{"formula": "Ge2Si", "sg": "Imma", "xc": "PET-OMAD-S (machine-learned potential)", "cell volume per atom [A^3/atom]": 21.7}
{"formula": "WMoTe4", "sg": "C2/m", "xc": "rev-vdW-DF2", "theoretical bandgap energy [eV]": 0.77}
{"formula": "K2MoCl6", "sg": "Fm-3m", "case": "(111) surface, 5.6 Å film", "xc": "revPBE", "net magnetic moment μ [Bohr magnetons per atom]": 0.22}
{"formula": "PbGe3SSe3", "sg": "Pm", "xc": "PET-OMat-S (machine-learned potential)", "remark": "doubtful: it includes the strain energy of another functional's geometry", "E_form [eV atom⁻¹]": -0.29}
{"formula": "La3YO4I4", "sg": "I4mm", "xc": "vdW-DF-cx", "directionally averaged hole effective mass (harmonic mean) [m₀]": 0.699, "energy relative to the composition-weighted average of LaOI and YOI in their P4/nmm forms [meV per atom]": 12.31}
{"formula": "perovskite YTiO3", "sg": "Pnma", "xc": "RPBE", "net magnetic moment μ [Bohr magnetons per atom]": 0.20, "measured": "saturation moment per atom = 0.166 μB (single crystal)"}
{"formula": "Ni2In3", "case": "(0001)-oriented slab, about 10 Å thick, with Al for the outermost In", "xc": "DFT (LDA)", "DOS near E_F (about ±0.2 eV) [states/eV per atom]": 0.357}
{"formula": "GaBNP", "sg": "P-6m2", "xc": "PBE+D3(BJ)", "cell parameter a [Å]": 3.199, "cell length c [Å]": 6.726}
{"formula": "In2Al2P3As", "sg": "Amm2", "xc": "MACE-MPA-0 (machine-learned potential)", "highest Γ-point phonon frequency of the simulation cell [cm-1]": 392.4}
{"formula": "Na2CdSnS4", "sg": "I-42m", "case": "(0 0 1) face, 16.4 Å film", "xc": "DFT-r2SCAN", "valence band maximum below the vacuum level [eV]": 6.47}
{"formula": "GaAlO3", "sg": "Cm", "case": "substitutional N on the O site (N(O)) (next to 3 Ga), 5.56% N", "xc": "DFT-PBEsol", "cell parameter a [Å]": 12.11, "unit-cell parameter b [Å]": 2.988, "cell length c [Å]": 5.729, "⟨d_NN⟩ (dopant site, 3-fold coordination) [Å]": 1.909, "per-atom volume change ΔV/V_0 [%]": 0.799}
{"formula": "HfZrTaSe6", "case": "substitutional Bi on the Se site (Bi(Se)) (next to 2 Ta and 1 Zr) in a sheet, 1 in 18", "xc": "PW91", "remark": "doubtful: it includes the strain energy of another functional's geometry", "substitutional energy [eV]": 2.21}